MS-PBEl run on tetragonal YScIn₂N₄ in #123, +1.2% biaxial strain in the (001) plane finished: theoretical E_gap = 0.00 eV
DD-RSH-CAM run on ilmenite-type LiNbO3 in R-3, -0.5% biaxial strain in the (0001) plane finished: theoretical E_gap = 6.91 eV [expt.: unstrained LiNbO3 (R3c): optical gap = 3.83 eV (optical absorption)]
HSE06 hybrid DFT run on orthorhombic Ga₆AlAsSb₆ in #44, +0.5% uniaxial strain along [100] finished: theoretical E_gap = 0.90 eV
RS-DDH run on tetragonal Ba₂Sr₂P₂O in #139 finished: theoretical E_gap = 1.41 eV